{"formula": "cubic ScP (scandium phosphide)", "sg": "Fm-3m, #225", "case": "on the lattice of GaP", "xc": "HSE06", "density of electronic states g(E) within roughly 0.2 eV on either side of the Fermi level [states/eV per atom]": 0.086}
{"formula": "TaPt7", "sg": "Fm-3m", "case": "on the lattice of TaIr7", "xc": "MS2", "density of electronic states g(E) within roughly 0.2 eV on either side of the Fermi level [states/eV per atom]": 0.883}
{"formula": "tetragonal Hf5Se4 (hafnium selenide)", "sg": "I4/m, #87", "xc": "r2SCAN", "remark": "doubtful", "density of electronic states g(E) within roughly 0.2 eV on either side of the Fermi level [states/eV per atom]": 0.389}
{"formula": "Sc4PtNi2Al", "sg": "R-3m", "case": "-1.5% biaxial strain in the (0001) plane, other dimensions held", "xc": "SG4", "density of electronic states g(E) within roughly 0.2 eV on either side of the Fermi level [states/eV per atom]": 0.688, "energy difference ΔE with respect to the unstrained lattice [meV/atom]": 6.773, "mean in-plane normal stress in the tension-positive convention [GPa]": -4.272}
{"formula": "Zr4C3", "sg": "R-3m", "xc": "r2SCAN", "density of electronic states g(E) within roughly 0.2 eV on either side of the Fermi level [states/eV per atom]": 0.344, "G_VRH [GPa]": 96.46, "isotropic Young's modulus in the Voigt–Reuss–Hill (VRH) scheme [GPa]": 241.7, "elastic tensor component C11 [GPa]": 376.9, "elastic tensor component C12 [GPa]": 86.46, "elastic tensor component C13 [GPa]": 63.97}
{"formula": "orthorhombic Sr2Cu2GaGe3 (strontium copper gallium germanide)", "sg": "Amm2, #38", "xc": "r2SCAN", "density of electronic states g(E) within roughly 0.2 eV on either side of the Fermi level [states/eV per atom]": 0.379}
{"formula": "tetragonal Pb2TaO4 (lead tantalum oxide)", "sg": "I4/mmm, #139", "xc": "SCAN+rVV10", "density of electronic states g(E) within roughly 0.2 eV on either side of the Fermi level [states/eV per atom]": 0.386}
{"formula": "L10 CoPt", "sg": "P4/mmm", "case": "+3% biaxial strain in the (001) plane", "xc": "PBEsol", "density of electronic states g(E) within roughly 0.2 eV on either side of the Fermi level [states/eV per atom]": 1.264, "⟨vF⟩ [10⁵ m/s]": 3.537, "spin polarization near EF [%]": -67.46, "largest local spin magnetic moment μ_spin [μB]": 1.883, "element-resolved orbital moment for the most magnetic element [μB]": 0.092, "energy difference ΔE with respect to the unstrained lattice [meV/atom]": 24.52, "expt.": "CoPt (P4/mmm): ordered moment = 1.7 μB (for Co, on a powder)"}
{"formula": "VSe", "sg": "P63/mmc", "xc": "r2SCAN+SOC", "remark": "not the ground state; doubtful: the average over energy may be far from the value at the Fermi level itself, and can even change the other way", "density of electronic states g(E) within roughly 0.2 eV on either side of the Fermi level [states/eV per atom]": 0.123}
{"formula": "rhombohedral Ti4NbC3N2", "sg": "R-3m, #166", "xc": "PBEsol", "density of electronic states g(E) within roughly 0.2 eV on either side of the Fermi level [states/eV per atom]": 0.302}
{"formula": "monoclinic Re2MoTe6 (rhenium molybdenum telluride)", "sg": "C2/m, #12", "xc": "rev-vdW-DF2", "density of electronic states g(E) within roughly 0.2 eV on either side of the Fermi level [states/eV per atom]": 0.564}
{"formula": "monoclinic PdAgBr6 (palladium silver bromide)", "sg": "C2/m, #12", "case": "+0.5% biaxial strain in the (001) plane", "xc": "r2SCAN+D3(BJ)", "density of electronic states g(E) within roughly 0.2 eV on either side of the Fermi level [states/eV per atom]": 0.348, "energy difference ΔE with respect to the unstrained lattice [meV/atom]": 0.080, "mean in-plane normal stress in the tension-positive convention [GPa]": 0.135}
{"formula": "trigonal Hf5TaAlC3 (hafnium tantalum aluminum carbide)", "sg": "P3m1, #156", "xc": "r2SCAN+rVV10", "density of electronic states g(E) within roughly 0.2 eV on either side of the Fermi level [states/eV per atom]": 0.502}
{"formula": "orthorhombic Zr3NiO (zirconium nickel oxide)", "sg": "Cmcm, #63", "case": "-2% biaxial strain in the (001) plane", "xc": "r2SCAN", "density of electronic states g(E) within roughly 0.2 eV on either side of the Fermi level [states/eV per atom]": 0.623, "energy difference ΔE with respect to the unstrained lattice [meV/atom]": 13.45, "mean in-plane normal stress in the tension-positive convention [GPa]": -6.761}
{"formula": "trigonal In2Hf3N4 (indium hafnium nitride)", "sg": "P-3m1, #164", "xc": "BEEF-vdW", "density of electronic states g(E) within roughly 0.2 eV on either side of the Fermi level [states/eV per atom]": 0.210}
{"formula": "hexagonal Ta2SC", "sg": "P63/mmc, #194", "xc": "LDA", "density of electronic states g(E) within roughly 0.2 eV on either side of the Fermi level [states/eV per atom]": 0.408}
{"formula": "hexagonal Co3Ni intermetallic", "sg": "P-6m2, #187", "case": "at 8 GPa", "xc": "vdW-DF-cx", "density of electronic states g(E) within roughly 0.2 eV on either side of the Fermi level [states/eV per atom]": 0.955, "⟨vF⟩ [10⁵ m/s]": 3.049, "spin polarization near EF [%]": -65.17, "largest local spin magnetic moment μ_spin [μB]": 1.545}
{"formula": "trigonal TiCuB (titanium copper boride)", "sg": "P-3m1, #164", "case": "-1.5% biaxial strain in the (0001) plane", "xc": "PBEsol", "remark": "doubtful: the average over energy may be far from the value at the Fermi level itself, and can even change the other way", "density of electronic states g(E) within roughly 0.2 eV on either side of the Fermi level [states/eV per atom]": 0.522}
{"formula": "CuAsSe4", "sg": "C2/m", "xc": "MGGAC", "density of electronic states g(E) within roughly 0.2 eV on either side of the Fermi level [states/eV per atom]": 0.502}
{"formula": "tetragonal LaRuPtSi2 (lanthanum ruthenium platinum silicide)", "sg": "P4/nmm, #129", "xc": "LDA", "density of electronic states g(E) within roughly 0.2 eV on either side of the Fermi level [states/eV per atom]": 0.445}
{"formula": "TiNbPd8", "sg": "P4/m", "case": "at 2 GPa", "xc": "HSE06", "density of electronic states g(E) within roughly 0.2 eV on either side of the Fermi level [states/eV per atom]": 0.617}
{"formula": "rhombohedral Co3CuAl3 intermetallic", "sg": "R3m, #160", "case": "-1.5% uniaxial strain along [0001]", "xc": "HSE06", "density of electronic states g(E) within roughly 0.2 eV on either side of the Fermi level [states/eV per atom]": 0.324, "spin polarization near EF [%]": -28.61, "largest local spin magnetic moment μ_spin [μB]": 2.039}
{"formula": "rhombohedral Ge3PbC6", "sg": "R3m, #160", "xc": "GFN1-xTB (tight binding)", "density of electronic states g(E) within roughly 0.2 eV on either side of the Fermi level [states/eV per atom]": 0.116}
{"formula": "tetragonal TiNb2Si2 (titanium niobium silicide)", "sg": "P4/mbm, #127", "case": "-1.5% biaxial strain in the (001) plane", "xc": "PBEsol", "density of electronic states g(E) within roughly 0.2 eV on either side of the Fermi level [states/eV per atom]": 0.279, "energy difference ΔE with respect to the unstrained lattice [meV/atom]": 8.425, "mean in-plane normal stress in the tension-positive convention [GPa]": -6.056}
{"formula": "tetragonal RhSn2 intermetallic", "sg": "I4/mcm, #140", "case": "+2% biaxial strain in the (110) plane", "xc": "r2SCAN", "density of electronic states g(E) within roughly 0.2 eV on either side of the Fermi level [states/eV per atom]": 0.397, "energy difference ΔE with respect to the unstrained lattice [meV/atom]": 9.337, "mean in-plane normal stress in the tension-positive convention [GPa]": 3.901}
{"formula": "monoclinic La4IrSeS2", "sg": "P2/m, #10", "xc": "v2-sregTM", "density of electronic states g(E) within roughly 0.2 eV on either side of the Fermi level [states/eV per atom]": 0.730}
{"formula": "tetragonal Nb2CoCu intermetallic", "sg": "I4/mmm, #139", "xc": "PBEsol", "density of electronic states g(E) within roughly 0.2 eV on either side of the Fermi level [states/eV per atom]": 0.892}
{"formula": "double perovskite Ba2CuOsO6", "xc": "r2SCAN", "density of electronic states g(E) within roughly 0.2 eV on either side of the Fermi level [states/eV per atom]": 0.687, "spin polarization near EF [%]": 68.18, "largest local spin magnetic moment μ_spin [μB]": 0.984}
{"formula": "trigonal HgLi2AcBi2 intermetallic", "sg": "P-3m1, #164", "xc": "SCAN", "density of electronic states g(E) within roughly 0.2 eV on either side of the Fermi level [states/eV per atom]": 0.388}
{"formula": "cubic WAg intermetallic", "sg": "Pm-3m, #221", "case": "at 12 GPa", "xc": "PBEsol", "density of electronic states g(E) within roughly 0.2 eV on either side of the Fermi level [states/eV per atom]": 1.171, "⟨vF⟩ [10⁵ m/s]": 4.085}
{"formula": "CaInSn", "sg": "P63/mmc", "case": "at 1 GPa", "xc": "r2SCAN", "density of electronic states g(E) within roughly 0.2 eV on either side of the Fermi level [states/eV per atom]": 0.309}
{"formula": "tetragonal Ru2Al3 intermetallic", "sg": "I4/mmm, #139", "xc": "AM05", "density of electronic states g(E) within roughly 0.2 eV on either side of the Fermi level [states/eV per atom]": 0.286}